Compound & Symmetry & experiment & Functional & Result \\
\hline
Rb4PI & R-3m & - & DFT-r2SCAN & mass density 2.742 g cm⁻³; average nearest-neighbor distance 3.429 Å; unit cell dimension a 5.993 Å; c lattice constant 29.20 Å; average distance from the Rb site to its first coordination shell 3.821 Å \\
cubic ordered Sr0.75Ca0.25O & No. 215 & - & DFT-r2SCAN & mass density 3.683 g cm⁻³; average nearest-neighbor distance 2.332 Å; unit cell dimension a 5.489 Å; mean separation ⟨d⟩ between calcium and its 4 closest neighbors 2.285 Å; mean separation ⟨d⟩ between strontium and its 4 closest neighbors 2.409 Å \\
half-Heusler LuPdBi & - & a = 6.566 Å (half-Heusler (MgAgAs type), powder, X-ray diffraction) & DFT-PBEsol & mass density 11.55 g cm⁻³; average nearest-neighbor distance 2.839 Å; unit cell dimension a 6.557 Å; ⟨d⟩ from the Lu site to its 4 NNs 2.839 Å \\
tetragonal AsSeO & No. 139 & - & DFT-r2SCAN & mass density 5.677 g cm⁻³; average nearest-neighbor distance 2.208 Å; unit cell dimension a 3.666 Å; c lattice constant 14.79 Å; ⟨d⟩ from the As site to its 4 NNs 2.149 Å \\
orthorhombic YCuAl2 & No. 63 & - & DFT-r2SCAN & mass density 4.736 g cm⁻³; average nearest-neighbor distance 2.600 Å; unit cell dimension a 4.172 Å; b-axis length 10.21 Å; c lattice constant 6.794 Å; ⟨d⟩ from the Cu site to its 9 NNs 2.697 Å \\
orthorhombic La2AgAu & No. 38 & - & DFT-r2SCAN & mass density 8.585 g cm⁻³; average nearest-neighbor distance 3.146 Å; unit cell dimension a 4.868 Å; b-axis length 3.995 Å; c lattice constant 11.59 Å; ⟨d⟩ from the Ag site to its 9 NNs 3.191 Å \\
Mg3Cd5C4 & P-43m & - & DFT-r2SCAN & mass density 6.230 g cm⁻³; average nearest-neighbor distance 2.426 Å; unit cell dimension a 5.668 Å; mean separation ⟨d⟩ between magnesium and its 4 closest neighbors 2.427 Å; mean separation ⟨d⟩ between cadmium and its 4 closest neighbors 2.472 Å \\
monoclinic ZnPb3S4 & No. 12 & - & DFT-PBEsol & mass density 7.259 g cm⁻³; average nearest-neighbor distance 2.622 Å; unit cell dimension a 13.32 Å; b-axis length 4.076 Å; c lattice constant 7.005 Å; angle β between the conventional lattice vectors a and c 101.4 degrees \\
tetragonal titanium orthosilicate (TiSiO4) & No. 82 & - & DFT-HSE06 & mass density 1.907 g cm⁻³; average nearest-neighbor distance 1.646 Å; unit cell dimension a 5.565 Å; c lattice constant 7.870 Å; ⟨d⟩ from the Ti site to its 4 NNs 1.791 Å \\
VCuAl2 & P4/mmm & - & DFT-r2SCAN & mass density 5.209 g cm⁻³; average nearest-neighbor distance 2.638 Å; unit cell dimension a 3.869 Å; c lattice constant 3.587 Å; ⟨d⟩ from the Cu site to its 12 NNs 2.671 Å \\
cubic ordered Ba0.75Ca0.25 & No. 221 & - & DFT-PBEsol & mass density 3.463 g cm⁻³; average nearest-neighbor distance 4.247 Å; unit cell dimension a 6.007 Å; ⟨d⟩ from the Ca site to its 12 NNs 4.247 Å \\
tetragonal CsZnTlH4 & No. 107 & - & DFT-HSE06 & mass density 5.458 g cm⁻³; average nearest-neighbor distance 2.103 Å; unit cell dimension a 4.159 Å; c lattice constant 14.30 Å; average distance from the H site to its first coordination shell 1.942 Å \\
NbCo4Ga & F-43m & - & DFT-PBEsol & mass density 9.373 g cm⁻³; average nearest-neighbor distance 2.441 Å; unit cell dimension a 6.560 Å; ⟨d⟩ from the Ga site to its 16 NNs 2.748 Å \\
Sc2Pd2Zn & Immm & - & DFT-r2SCAN & mass density 6.801 g cm⁻³; average nearest-neighbor distance 2.631 Å; unit cell dimension a 4.245 Å; b-axis length 5.533 Å; c lattice constant 7.653 Å; ⟨d⟩ from the Pd site to its 10 NNs 2.783 Å \\
orthorhombic W3V & No. 65 & - & DFT-r2SCAN & mass density 16.38 g cm⁻³; average nearest-neighbor distance 2.663 Å; unit cell dimension a 3.128 Å; b-axis length 4.461 Å; c lattice constant 8.753 Å; ⟨d⟩ from the V site to its 14 NNs 2.862 Å \\
monoclinic HfMoS4 & No. 6 & - & r2SCAN+D3(BJ) & mass density 5.685 g cm⁻³; average nearest-neighbor distance 2.446 Å; unit cell dimension a 5.872 Å; b-axis length 3.317 Å; c lattice constant 6.337 Å; angle β between the conventional lattice vectors a and c 107.7 degrees \\
tetragonal BaLi2AgZn & No. 107 & - & DFT-r2SCAN & mass density 4.274 g cm⁻³; average nearest-neighbor distance 2.928 Å; unit cell dimension a 4.484 Å; c lattice constant 12.54 Å; ⟨d⟩ from the Li site to its 4 NNs 2.844 Å \\
tetragonal SrCu2Ge2 & No. 139 & a = 4.28, c = 10.31 Å & DFT-r2SCAN & mass density 6.489 g cm⁻³; average nearest-neighbor distance 2.627 Å; unit cell dimension a 4.250 Å; c lattice constant 10.20 Å; ⟨d⟩ from the Cu site to its 4 NNs 2.466 Å \\
rhombohedral ordered InAs0.25Sb0.75 & No. 160 & - & DFT-r2SCAN & mass density 5.570 g cm⁻³; average nearest-neighbor distance 2.763 Å; unit cell dimension a 4.560 Å; c lattice constant 44.67 Å; ⟨d⟩ from the In site to its 4 NNs 2.793 Å \\
tetragonal InPdAu6 & No. 139 & - & DFT-r2SCAN & mass density 16.63 g cm⁻³; average nearest-neighbor distance 2.870 Å; unit cell dimension a 4.057 Å; c lattice constant 17.02 Å; ⟨d⟩ from the In site to its 12 NNs 2.906 Å \\
LuGaNb2O8 & Cm & - & DFT-r2SCAN & mass density 5.663 g cm⁻³; average nearest-neighbor distance 1.921 Å; unit cell dimension a 12.89 Å; b-axis length 3.873 Å; c lattice constant 6.858 Å; angle β between the conventional lattice vectors a and c 106.9 degrees \\
hexagonal ordered LaCuSb0.5P0.5 & No. 187 & - & DFT-r2SCAN & mass density 6.858 g cm⁻³; average nearest-neighbor distance 2.695 Å; unit cell dimension a 4.231 Å; c lattice constant 8.710 Å; ⟨d⟩ from the Cu site to its 3 NNs 2.443 Å \\
tetragonal ZrNb2CN2 & No. 139 & - & DFT-r2SCAN & mass density 7.673 g cm⁻³; average nearest-neighbor distance 2.202 Å; unit cell dimension a 3.194 Å; c lattice constant 13.45 Å; ⟨d⟩ from the Zr site to its 6 NNs 2.272 Å \\
tetragonal Sr2HfO3F2 & No. 129 & - & DFT-r2SCAN & mass density 5.917 g cm⁻³; average nearest-neighbor distance 2.219 Å; unit cell dimension a 3.891 Å; c lattice constant 16.30 Å; ⟨d⟩ from the Hf site to its 5 NNs 2.019 Å \\